DFT results

Task: estimate the GGA-PBEsol result for rhombohedral alite (C3S) (biaxial ε∥ = -3.6%, (10-10) plane).
Answer: lowest zone-center optical phonon frequency (negative if imaginary) 26.45 cm⁻¹

Task: estimate the HSE06 result for YNaSTe (R3m).
Answer: calculated band gap Eg 1.98 eV

Task: estimate the HSE06 result for chalcopyrite silver aluminium diselenide (+2% uniaxial deformation along [001]) (remark: without LO-TO splitting).
Answer: maximum zone-center phonon frequency (no LO-TO splitting) 360 cm⁻¹

Task: estimate the PET-OMat-S (machine-learned potential) result for calcium cobalt tin germanide (CaCo3SnGe) (P-6m2, #187) (remark: without LO-TO splitting).
Answer: maximum zone-center phonon frequency (no LO-TO splitting) 298 cm⁻¹

Q: What does r²SCAN give for the Al-Pd-Au compound AlPdAu6 (I4/mmm, #139)?
A: The mass per unit volume is 16.29 g/cm³, the mean NN distance is 2.813 Å, the a is 4.012 Å, the length of lattice vector c is 16.66 Å and the mean distance d_avg of the 12 nearest atoms from the Al site is 2.814 Å.

Task: estimate the PET-OMAD-S (machine-learned potential) result for scandium gallium nitride (ScGaN2) (Cm, #8) (+2% uniaxial deformation along [010]).
Answer: strain energy 2.657 meV per atom and uniaxial normal stress (compression negative) 3.382 GPa

Q: What does HSE06 give for molybdenum tungsten oxide (Mo3WO12) (Cm, #8) (at p = 4 GPa)?
A: The calculated minimum direct band gap is 2.320 eV.

Task: estimate the LDA result for AlGaTe2 (Cm) (remark: doubtful: it includes the strain energy of another functional's geometry).
Answer: mixing energy relative to GaTe and AlTe in the C2/m structure -9.884 meV per atom

Q: What does vdW-DF-C09 give for the Sc-Pt-Zn compound ScPt2Zn3 (P6/mmm, #191)?
A: The volume per atom is 15.9 Å^3/atom.

Task: estimate the PET-OMat-S (machine-learned potential) result for Mg3Hg4Se2Te5 (R3m, #160).
Answer: compression modulus 36 GPa

Q: What does PET-OMat-S (machine-learned potential) give for MgCdHg4Te6 (P3m1) (+0.5% biaxial strain in the (0001) plane)?
A: The lowest zone-center optical phonon frequency (negative if imaginary) is 16.04 cm⁻¹.

Q: What does WC give for Ca5SeS3Te (Cm, #8) (remark: doubtful: it includes the strain energy of another functional's geometry)?
A: The E_f is -2.03 eV per atom.

Task: estimate the HSE06 result for BaSrGe2O6 (Fm-3m).
Answer: calculated band gap Eg 1.52 eV

Task: estimate the r²SCAN result for Cr2Ru5Ir (I4/mmm) (remark: not the ground state; doubtful).
Answer: density of electronic states g(E) within roughly 0.4 eV on either side of the Fermi level 1.053 states/eV per atom

Task: estimate the GGA-PBEsol result for In4GeO8 (C2/m, #12).
Answer: Debye temperature from elastic constants 353.3 K

Q: What does GGA-PBEsol give for the Hf-Ru-Fe compound Hf3Ru2Fe (P4/mmm, #123)?
A: The compression modulus is 204 GPa.

Q: What does HSE06 give for zirconium indium nitride (Zr3InN) (Pmmm, #47)?
A: The density of electronic states g(E) within roughly 0.2 eV on either side of the Fermi level is 0.504 states/eV per atom.

Q: What does r²SCAN give for the Au-Pd compound AuPd4 (I4/mmm, #139)?
A: The lowest zone-center optical phonon frequency (negative if imaginary) is 94.72 cm⁻¹.

As measured, unstrained GeO2 (P42/mnm) has an electronic permittivity of 4.1 (in the basal plane). As measured, unstrained GeO2 (quartz, P3121) has a refractive index of 1.735.
Q: What does r²SCAN give for alpha-cristobalite GeO2 (P41212) (-1.5% biaxial strain in the (100) plane, other dimensions held)?
A: The lowest zone-center optical phonon frequency (negative if imaginary) is 72.95 cm⁻¹, the orientationally averaged electronic relative permittivity εr,∞ is 2.826 and the polarization-averaged long-wavelength refractive index is 1.681.

Measurements on Pt2Si (I4/mmm) find a resistivity of 35.2 μΩ cm (film, 295 K, four-point probe).
Q: What does GGA-PBEsol give for tetragonal diplatinum silicide (-1% uniaxial deformation along [001])?
A: The resistivity ρ at 300 K is 4.3 micro-ohm cm.

Q: What does LDA give for the Sc-Zr-Cu compound Sc4ZrCu (P4/mmm, #123)?
A: The E_f is -0.07 eV per atom.

Q: What does PET-OMAD-S (machine-learned potential) give for the Ti-Ta-Al compound Ti2TaAl3 (Cmmm, #65)?
A: The E_f is -0.36 eV per atom.

Task: estimate the M11-L result for B3NP2 (Imm2) (-1.5% uniaxial strain along [010]).
Answer: calculated band gap Eg 1.09 eV

Task: estimate the HSE06 result for Li2TlBiI4Br2 (P1).
Answer: calculated band gap Eg 3.13 eV